CaBe2(PO4)2 (P21/c): calculated and measured properties

### Volume
| source | value | notes |
|---|---|---|
| r2SCAN | 10.94 Å³/atom | calculated |
| expt. | 10.93 Å³/atom | diffraction |

### Density
| source | value | notes |
|---|---|---|
| r2SCAN | 2.9 g/cm³ | calculated |
| expt. | 2.877 g/cm³ | hurlbutite |
| expt. | 2.88 g/cm³ | hurlbutite, X-ray cell |
| expt. | 2.899 g/cm³ | hurlbutite, single crystal, from X-ray cell |
| expt. | 2.9 g/cm³ | hurlbutite, single crystal |